DFT results

LiO$_{6}$OsSn$_{2}$ (space group Fm-3m); MACE-MPA-0 (machine-learned potential); volume: 12.6 Å³/atom
bcc Nb, at 2 gigapascals; PBEsol; volume: 17.2 Å³/atom; vs expt.: Nb (Im-3m) at ambient pressure: volume = 18.07 Å³/atom (diffraction)
Nb$_{3}$O$_{8}$Ru (space group Immm), cell parameters taken from HfNb$_{3}$O$_{8}$; LDA; density of states within about 0.4 eV of the Fermi level: 0.381 states/eV per atom
Ba$_{2}$O$_{6}$SnTi (space group Amm2), ε_[010] = +1.5%, uniaxial; PET-OMat-S (machine-learned potential); volume: 14.3 Å³/atom